Simulation summary

1. defect chalcopyrite cadmium selenogallate: GLLB-SC electron effective mass 0.17 m_e; vs measured: electron mass 0.14 m_e (single crystal, 13 K, analysis of measured exciton spectra)
2. cubic ordered Ge2.5Si0.5N4 (space group F-43m, no. 216), +1.5% uniaxial strain along [111]: HSE06@PBE calculated VBM–CBM gap 3.07 eV
3. monoclinic HfGeSi2O8 (space group Pm, no. 6), +1.5% biaxial strain in the (010) plane: GGA-PBEsol hole conductivity effective mass (directional harmonic mean) 1.685 m_e, strain-induced change in total energy 5.467 meV/atom, average in-plane normal stress (+ tensile, − compressive) 6.381 GPa
4. cubic SiTi (space group Fm-3m, no. 225): GGA-PBEsol N(EF) 0.277 states/eV per atom, Fermi-surface average of vF 3.394 10⁵ m/s